First-principles data

BaCu3O4 (space group Cmmm) (+1% biaxial strain in the (001) plane) was studied in LDA, where its density of states within about 0.2 eV of the Fermi level equals 0.386 states/eV per atom, its energy relative to the unstrained cell equals 3.204 meV/atom and its mean in-plane stress, positive in tension equals 3.697 GPa.

Within PBEsol, RbIn3Se2 (space group P-3m1) (on the lattice of RbAu3Se2) is found to have a density of states within about 0.2 eV of the Fermi level of 0.618 states/eV per atom.

Within PBEsol, MnCo2 (space group P-3m1) is found to have a density of states within about 0.2 eV of the Fermi level of 1.560 states/eV per atom and a mean Fermi velocity of 2.830 10⁵ m/s.

Within WC, Fe2Pt2Pd3 (space group I4/mmm) is found to have a density of states within about 0.2 eV of the Fermi level of 1.353 states/eV per atom, a spin polarisation near the Fermi level of -18.81 % and a largest spin moment on one atom of 2.887 μB.

Ta3Re7 (space group P3m1) was studied in r2SCAN, where its density of states within about 0.2 eV of the Fermi level equals 0.842 states/eV per atom.

Within PBE+D3(BJ), ZrSSe (space group P63mc) (on the lattice of MoSSe) is found to have a density of states within about 0.2 eV of the Fermi level of 0.740 states/eV per atom.

Within PBE, In4NPSb2 (space group R3m) (under 1 GPa) is found to have a density of states within about 0.2 eV of the Fermi level of 0.158 states/eV per atom.

Within r2SCAN, iron (space group Im-3m) is found to have a density of states within about 0.2 eV of the Fermi level of 0.749 states/eV per atom, a mean Fermi velocity of 4.411 10⁵ m/s, a spin polarisation near the Fermi level of -67.60 % and a largest spin moment on one atom of 2.692 μB. When it is measured, the ordered moment is 2.18 μB (for Fe, net of 3d and 4s parts, neutron diffraction).

A two-dimensional structure of ordered W0.5Mo0.5Te2 was studied in LDA (VWN), where its density of states within about 0.2 eV of the Fermi level equals 0.200 states/eV per atom.

Within PBE, Pd3Pt (space group Pm-3m) (at the lattice parameters of Fe3Pt) is found to have a density of states within about 0.2 eV of the Fermi level of 1.584 states/eV per atom, a mean Fermi velocity of 3.289 10⁵ m/s, a shear modulus (Hill average) of 108.4 GPa, a Young's modulus (Hill average) of 299.8 GPa, an elastic constant C11 of 506.4 GPa and an elastic constant C12 of 383.8 GPa.

NbWMo (space group P3m1) was studied in rSCAN, where its density of states within about 0.2 eV of the Fermi level equals 0.470 states/eV per atom and its mean Fermi velocity equals 8.027 10⁵ m/s.

B2 CuZr was studied in LDA, where its density of states within about 0.2 eV of the Fermi level equals 1.310 states/eV per atom and its mean Fermi velocity equals 3.136 10⁵ m/s.

Within PBE, NbSnS2Se2 (space group P3m1) is found to have a density of states within about 0.2 eV of the Fermi level of 0.544 states/eV per atom.

Within r2SCAN, B2 ruthenium aluminide is found to have a density of states within about 0.2 eV of the Fermi level of 0.749 states/eV per atom, a mean Fermi velocity of 5.860 10⁵ m/s, a shear modulus (Hill average) of 118.7 GPa, a Young's modulus (Hill average) of 302.6 GPa, an elastic constant C11 of 351.4 GPa and an elastic constant C12 of 160.3 GPa. Measurements on it find a shear modulus of 106 GPa (polycrystal, experimental column of Table 8) and a Young's modulus of 267 GPa.

Within TPSS, SrRu2HfO6 (space group Fm-3m) is found to have a density of states within about 0.2 eV of the Fermi level of 0.642 states/eV per atom, a spin polarisation near the Fermi level of -70.45 % and a largest spin moment on one atom of 0.653 μB.

Within PBEsol, palladium antimonide (space group F-43m) is found to have a density of states within about 0.2 eV of the Fermi level of 0.716 states/eV per atom, a mean Fermi velocity of 8.201 10⁵ m/s and an energy relative to the P63/mmc structure of 471.5 meV/atom.

MnNbCl6 (space group P-31m) was studied in LDA (remark: doubtful), where its density of states within about 0.2 eV of the Fermi level equals 0.310 states/eV per atom and its spin polarisation near the Fermi level equals -82.10 %.

A two-dimensional structure of RuNbTe4 was studied in PBEsol, where its density of states within about 0.2 eV of the Fermi level equals 0.246 states/eV per atom.

Within PBE, HfTaNbC3 (space group P3m1) (at the lattice parameters of VTaNbC3) is found to have a density of states within about 0.2 eV of the Fermi level of 0.251 states/eV per atom.

Mn2AlGa2 (space group Cmmm) was studied in LDA, where its density of states within about 0.2 eV of the Fermi level equals 0.670 states/eV per atom, its spin polarisation near the Fermi level equals -29.11 % and its largest spin moment on one atom equals 2.565 μB.

Within rev-vdW-DF2, Cr2OTeI2 (space group Pmm2) is found to have a density of states within about 0.2 eV of the Fermi level of 0.610 states/eV per atom, a spin polarisation near the Fermi level of 90.97 % and a largest spin moment on one atom of 3.320 μB.

KScNb2O6 (space group P4/mmm) was studied in LDA, where its density of states within about 0.2 eV of the Fermi level equals 0.489 states/eV per atom.

Co2AgCu2 (space group R-3m) (+2.25% shear deformation between [0001] and [1-100]) was studied in vdW-DF, where its density of states within about 0.2 eV of the Fermi level equals 0.551 states/eV per atom, its spin polarisation near the Fermi level equals -46.78 % and its largest spin moment on one atom equals 1.586 μB.

ditantalum silicide (space group I4/mcm) was studied in PBE, where its density of states within about 0.2 eV of the Fermi level equals 0.550 states/eV per atom.

palladium (space group Cmcm) was studied in AM05, where its density of states within about 0.2 eV of the Fermi level equals 1.643 states/eV per atom, its mean Fermi velocity equals 3.177 10⁵ m/s and its energy relative to the I4/mmm structure equals 130.6 meV/atom.

Within PBEsol, Pt3SSe5 (space group P3m1) is found to have a density of states within about 0.2 eV of the Fermi level of 0.236 states/eV per atom.

AuAg3In2 (space group P-6m2) was studied in r2SCAN, where its density of states within about 0.2 eV of the Fermi level equals 0.218 states/eV per atom.

Within PBE, TiSSe (space group R3m) (at the lattice parameters of MoSSe) is found to have a density of states within about 0.2 eV of the Fermi level of 0.360 states/eV per atom and a mean Fermi velocity of 1.984 10⁵ m/s.

GaAl2N2As (space group P3m1) was studied in PBEsol (remark: doubtful), where its density of states within about 0.2 eV of the Fermi level equals 0.177 states/eV per atom.

Within r²SCAN+rVV10, orthorhombic tungsten diphosphide is found to have a density of states within about 0.2 eV of the Fermi level of 0.169 states/eV per atom.

Li2NaPb (space group Fm-3m) was studied in revPBE, where its density of states within about 0.2 eV of the Fermi level equals 0.450 states/eV per atom and its mean Fermi velocity equals 6.264 10⁵ m/s.

TaTiCSn (space group Pmm2) (under 10 GPa) was studied in PBE, where its density of states within about 0.2 eV of the Fermi level equals 0.526 states/eV per atom and its mean Fermi velocity equals 3.705 10⁵ m/s.